DFT results

At the r2SCAN level, Ba3Lu2O5Cl2 (No. 139) shows a volume of 19.6 Å³/atom. According to r2SCAN+U, the manganese technetium oxide Mn2TcO4 (No. 44) has a volume of 11.6 Å³/atom. At the HSE06 level, LaPTe (No. 65) shows a volume of 27.9 Å³/atom. According to r2SCAN, InPaF6 (R-3m) has a volume of 18.7 Å³/atom. At the HSE06 level, the cesium rubidium technetium chloride CsRbTc2Cl6 (No. 225) shows a volume of 29.3 Å³/atom. According to r2SCAN, the calcium silver copper fluoride CaAgCuF6 (No. 148) has a volume of 14.6 Å³/atom. According to r2SCAN+rVV10, Ti2CO2 (No. 166) has a volume of 11.0 Å³/atom. According to HSE06, the barium cadmium hafnium oxide Ba3CdHf4O12 (No. 139) has a volume of 14.1 Å³/atom. According to r2SCAN+U+rVV10, the potassium cobalt iodide K2CoI4 (No. 4) has a volume of 39.8 Å³/atom. At the r2SCAN level, the V-Pd-Hg compound V6PdHg (No. 200) shows a volume of 14.6 Å³/atom. According to r2SCAN, the manganese scandium ruthenium oxide MnScRuO6 (No. 149) has a volume of 10.7 Å³/atom. According to r2SCAN+rVV10, the yttrium copper selenide YCuSe2 (No. 14) has a volume of 20.8 Å³/atom. At the r2SCAN level, NaHgAuO2 (Cc) shows a volume of 16.9 Å³/atom. At the r2SCAN+U+rVV10 level, KMnOCl2 (No. 123) shows a volume of 18.8 Å³/atom. At the r2SCAN level, the thorium osmium iridium silicide ThOsIrSi2 (No. 129) shows a volume of 17.4 Å³/atom. According to r2SCAN+rVV10, rock-salt terbium arsenide has a volume of 24.6 Å³/atom. In the lab, TbAs (Fm-3m) shows a volume of 24.73 Å³/atom (diffraction). At the r2SCAN level, the lead zinc fluoride PbZnF6 (No. 148) shows a volume of 13.8 Å³/atom. Experiment gives it a volume of 13.86 Å³/atom (diffraction). At the r2SCAN+rVV10 level, Sn2C8(P2O7) (No. 1) shows a volume of 14.5 Å³/atom. According to r2SCAN, Ca2AsF (No. 59) has a volume of 22.3 Å³/atom. According to r2SCAN+rVV10, vanadium(III) chloride (VCl3) (No. 148) has a volume of 22.3 Å³/atom. Measurements on it find a volume of 22.62 Å³/atom (diffraction). According to r2SCAN+rVV10, PaOF3 (No. 143) has a volume of 19.6 Å³/atom. At the PBE level, TiRuSi (Ima2) shows a volume of 14.3 Å³/atom. In experiments on TiRuSi (Ima2), the volume is 14.16 Å³/atom (diffraction). At the PBE level, Rh3O5F (No. 31) shows a volume of 10.9 Å³/atom. At the r2SCAN+rVV10 level, RbMn4As3 (R3m) shows a volume of 22.7 Å³/atom.